Simulation summary

compound; symmetry; system; functional; remark; result; lab value
AlBAs2; P-4m2; -2% biaxial strain in the (100) plane; PET-OMAD-S (machine-learned potential); -; mean atomic volume 17 Å^3/atom; -
BaCaTe2; R-3m; -; HSE06; -; calculated smallest direct gap 2.987 eV; -
ZnGeSe3; R-3; -; PBEsol; -; "C33 25.28 GPa; C44 3.80 GPa; polycrystalline Poisson's ratio ν (Hill average) 0.328"; -
BiInSb2S6; Cm; at 8 GPa; r²SCAN+D3(BJ); -; frequency of the lowest Γ-point optical mode (negative values denote imaginary frequencies) 60.23 cm⁻¹; -
Fr2AsOCl4F; I4mm; -; PBEsol; doubtful: two programs disagree under PBEsol; me* 0.82 m0; -
VPd2Zn; Fmmm; -; PBEsol; -; "polycrystalline longitudinal elastic wave velocity vl 5.262 km/s; S-wave velocity of the polycrystalline material 2.673 km/s; Debye temperature from elastic constants 371.1 K"; -
HfIrCu2; P4/mmm; -; r2SCAN; -; "D(E) averaged from about 0.2 eV below to about 0.2 eV above EF 0.692 states/eV per atom; average Fermi velocity 3.716 10⁵ m/s; unscreened plasma energy averaged over polarisation directions 4.804 eV; ħω_p,ab 5.360 eV; c-axis Drude plasma frequency 3.432 eV; direction-averaged resistivity scaling figure of merit (ρ0λ) 9.900 10⁻¹⁶ Ω m²"; -
PdO2F; C2221; -; r2SCAN; doubtful: two programs disagree under PBEsol; unit-cell parameter a 5.637 Å; -
HgPb4S5; R-3m; -; MACE-MPA-0 (machine-learned potential); without LO-TO splitting; highest optical phonon frequency at Γ 254 cm⁻¹; -
RbNaZn2P2; P-3m1; -; PBEsol; -; bulk modulus K 43 GPa; -
C; Fd-3m; -; LDA; -; mean atomic volume 6 Å^3/atom; volume 5.67 Å³/atom (diffraction)
Pt2Mo-type VNi2; Immm; -; HSE06; -; mean atomic volume 11 Å^3/atom; volume 11.57 Å³/atom (diffraction)